Computed values

crystal & symmetry & system & theory & remark & result & experimental value \\
\hline
cubic SrZrO3 & Pm-3m & - & GGA-PBE & - & volume 14.4 Å³/atom & SrZrO3 (Pnma): volume = 13.79 Å³/atom (diffraction) \\
In3Al3Sb3PAs2 & Cm & - & GGA-PBEsol & - & minimum first-shell coordination distance d$_{min}$ of Al 2.412 Å; maximum distance from Al to its first-shell neighbors 2.689 Å & - \\
WMo3N4 & P63mc & at 5 GPa & r²SCAN & - & volume strain ε$_V$ -1.354 % & - \\
In3N2P & P3m1 & - & GGA-PBEsol & doubtful: the result may have an error that comes from the set-up or the analysis & In-site bond distance averaged over the first neighbor shell 2.256 Å & - \\
C6 Ge1 Si6 Sn1 & R3m & - & GGA-PBE & - & bulk modulus K 162 GPa & - \\
MnFeGe & P63/mmc & +0.5% biaxial strain in the (0001) plane & LAK & - & magnetization M 1.85 μ_B/atom & - \\
RhO2 & Fm-3m & - & r²SCAN & doubtful: it includes the strain energy of another functional's geometry & energy relative to the rutile phase 336.7 meV/atom & - \\
Ge1 Mg1 O6 Si1 Zn1 & R3 & uniaxial strain ∥ [0001]: +0.5% & GGA-PBE & - & unit-cell parameter a 4.908 Å; c 13.96 Å; density 4.897 g/cm^3; mean NN distance 1.866 Å; minimum first-shell coordination distance d$_{min}$ of Ge 1.880 Å; maximum distance from Ge to its first-shell neighbors 1.972 Å & - \\